Calculated properties

Compound; Symmetry; Case; Method; Remark; Electron effective mass [electron masses]; experiment
PbMgSe₂; R3̄m; at 1 GPa; DFT-PBEsol; -; 0.24; -
AuSe₂NbO₇; Cmcm; -; r2SCAN+D3(BJ); -; 0.67; -
Sn2S3Se; Ima2; -1% biaxial strain in the (001) plane; DFT-PBEsol; -; 0.36; -
γ-copper(I) chloride; -; -; GFN1-xTB (tight binding); -; 0.41; electron mass 0.5 m_e (quoted handbook value)
MgHgSe2; Pm; +0.5% biaxial strain in the (001) plane; DFT-PBEsol; -; 0.07; -
scandium aluminate (ScAlO₃); R3m; -; DFT-r2SCAN; -; 1.61; -
CdSSe₄; Pmn2₁; under uniaxial strain of +1.6% in the [100] direction; DFT (LDA); -; 0.37; -
rutile-type CaBr2; P42/mnm; at 3 GPa; GLLB-SC; -; 0.69; -
Sc₂GaAlO₆; Cm; -; DFT-PBEsol; -; 1.24; -
strontium aluminum tantalate (Sr₂AlTaO₆); P4/mmm; -; DFT-r2SCAN; doubtful; 0.43; -
CdZnBr₄; -; nanosheet, cell parameters taken from CdZnCl₄; PBEsol+D3(BJ); doubtful; 0.48; -
MgPb₂S₂Se; Imm2; +0.5% equibiaxial strain in (100); optB86b-vdW; -; 0.24; -
Ga₃AlO₆; Cm; -; PBE+D3(BJ); -; 0.26; -
thenardite (Na2SO4); Fddd; -; WC; -; 0.51; -
NaLiTaNbO₆; R3; -; DFT-PBE; -; 1.29; -
Zn₅S₃Se₂; R3m; -; DFT (LDA); -; 0.14; -